Calculated properties

According to HSE06, Ca$_2$YPaSb$_4$ [P2/m, #10] has a calculated bandgap energy of 0.41 eV. According to HSE06, Sc6CN2S3 [C2/m] has a calculated bandgap energy of 0.00 eV. At the HSE06 level, MnInZrTe$_3$ [Cmcm, #63] shows a calculated bandgap energy of 0.00 eV. According to r2SCAN, TiRhZnAl [F$\bar{4}$3m, #216] has a calculated bandgap energy of 0.00 eV. According to HSE06, B-type erbium oxyorthosilicate (remark: 4f levels left out) has a calculated bandgap energy of 6.45 eV. According to HSE06, Ca2YRuO6 [P21/c] has a calculated bandgap energy of 2.46 eV. At the r2SCAN+rVV10 level, RbKAg2Br4 [I222] shows a calculated bandgap energy of 1.88 eV. According to HSE06, Cs$_2$Sn$_2$Ge$_2$O$_7$ [P$\bar{3}$m1, #164] has a calculated bandgap energy of 3.68 eV. At the HSE06 level, tin(II) selenide [P2$_1$/m, #11] shows a calculated bandgap energy of 0.59 eV. In the lab, SnSe (orthorhombic (GeS-type, Pnma)) shows a band gap of 0.89 eV (single crystal, 300 K, optical absorption). At the HSE06 level, RbLiThO$_3$ [Cmcm, #63] shows a calculated bandgap energy of 5.27 eV. According to r2SCAN, Mg$_2$Au$_3$ [Fdd2, #43] has a calculated bandgap energy of 0.00 eV. At the HSE06 level, In2CrTe4 [P-3m1] shows a calculated bandgap energy of 0.00 eV. At the HSE06 level, Ca9CdO10 [C2/m] shows a calculated bandgap energy of 5.09 eV. According to HSE06, Fr2RbYbCl6 [Fm-3m] has a calculated bandgap energy of 3.89 eV. At the r2SCAN level, V$_2$Cr$_3$ [I4/mmm, #139] shows a calculated bandgap energy of 0.00 eV. According to r2SCAN, La4IrSi3 [Pmm2] has a calculated bandgap energy of 0.00 eV.